Task: estimate the DFT (PBE) result for cubic Zr2C.
Answer: density 6.18 g/cm³, energy above competing phases -30 meV/atom, cohesive energy 7.41 eV/atom and states at Fermi level 0.29 per eV per atom

Task: estimate the DFT (PBE) result for Na5MgSiAs (P-3m1).
Answer: energy of formation -0.22 eV per atom

Q: What does r2SCAN+U give for Fe3CrO6 (No. 36)?
A: The largest atomic moment is 3.86 μB, the magnetisation is 0.22 T and the lead of parallel spins over the best other order is -166.1 meV per magnetic atom.

Q: What does r2SCAN meta-GGA give for SrMgVN3 (No. 15)?
A: The volume is 12.4 Å³ per atom.

Task: estimate the r2SCAN+rVV10 result for PbB2O3F2 (No. 157).
Answer: volume 10.2 Å³ per atom

When Ag2HgSnSe4 (Pmn21) is measured, the volume is 27.13 Å³/atom (diffraction).
Task: estimate the r2SCAN+rVV10 result for Ag2HgSnSe4 (Pmn21).
Answer: volume 27.6 Å³ per atom

Task: estimate the r2SCAN meta-GGA result for LaAl2(BO3)3 (No. 150).
Answer: energy of formation -3.06 eV per atom

Q: What does r2SCAN meta-GGA give for CsLuBiF7 (No. 1) (treated as non-magnetic)?
A: The density is 6.07 g/cm³ and the cohesive energy is 4.75 eV/atom.

Q: What does r2SCAN+rVV10 give for MnAsO4·H2O (No. 15)?
A: The calculated band gap is 1.75 eV.

Task: estimate the r2SCAN meta-GGA result for CaYTi2O6 (No. 44).
Answer: volume 11.4 Å³ per atom

Task: estimate the r2SCAN+rVV10 result for Cs2ZnOs(CN)6 (No. 225).
Answer: density 3.81 g/cm³, energy above competing phases -29 meV/atom and cohesive energy 5.69 eV/atom

Q: What does r2SCAN meta-GGA give for YPd2B2 (No. 15)?
A: The calculated band gap is 0.00 eV.

Task: estimate the r2SCAN meta-GGA result for Sc6CdZnN2 (Fm-3m).
Answer: volume 17.3 Å³ per atom

Measurements on Nb2SiTe4 (monoclinic layered, P21/c) find a band gap of 0.3 eV (single crystal, 77 K, ARPES).
Q: What does r2SCAN+rVV10 give for Nb2SiTe4 (No. 14) (treated as non-magnetic)?
A: The calculated band gap is 0.16 eV.

Q: What does r2SCAN meta-GGA give for CoFeO(PO4) (No. 74)?
A: The net moment is 0.19 μB per atom.

Experiment gives KCuF3 (I4/mcm) a volume of 13.48 Å³/atom (diffraction).
Q: What does r2SCAN meta-GGA give for d-type KCuF3?
A: The volume is 13.3 Å³ per atom.